Computed values

Q: What does r2SCAN meta-GGA give for LaIrSn (Pnma)?
A: The atomic volume is 23.3 Å3/atom.

Q: What does r2SCAN meta-GGA give for Na4Ga3Ge3O12I sodalite?
A: The atomic volume is 17.3 Å3/atom.

Q: What does r2SCAN meta-GGA give for tetragonal LiPr2AgO2Se2 (P-4m2, No. 115)?
A: The atomic volume is 19.3 Å3/atom.

Q: What does r2SCAN meta-GGA give for cubic VFe3 (Fm-3m, No. 225)?
A: The atomic volume is 12.1 Å3/atom.

Task: estimate the r2SCAN meta-GGA result for monoclinic Sc8IrZn2 (C2/m, No. 12).
Answer: atomic volume 20.9 Å3/atom

Task: estimate the r2SCAN+rVV10 result for triclinic C16H18Cs2N4O12V2 (P-1, No. 2).
Answer: atomic volume 10.9 Å3/atom

Q: What does r2SCAN meta-GGA give for orthorhombic Pd2SnGe (Pmc21, No. 26)?
A: The atomic volume is 17.9 Å3/atom.

Task: estimate the r2SCAN+rVV10 result for orthorhombic CsCuAmS3 (Cmcm, No. 63).
Answer: atomic volume 25.9 Å3/atom

Q: What does r2SCAN meta-GGA give for AgZnAl14 (Amm2)?
A: The atomic volume is 16.0 Å3/atom.

Q: What does r2SCAN meta-GGA give for Ti4IrGa (C2/m)?
A: The atomic volume is 15.8 Å3/atom.

Q: What does r2SCAN meta-GGA give for tetragonal UNpIr6 (P4/mmm, No. 123)?
A: The atomic volume is 16.5 Å3/atom.

Task: estimate the r2SCAN+rVV10 result for triclinic C8H9NO2S (P-1, No. 2).
Answer: atomic volume 9.4 Å3/atom
In experiments on C8H9NO2S (P-1), the volume is 9.81 Å³/atom (200 K, diffraction).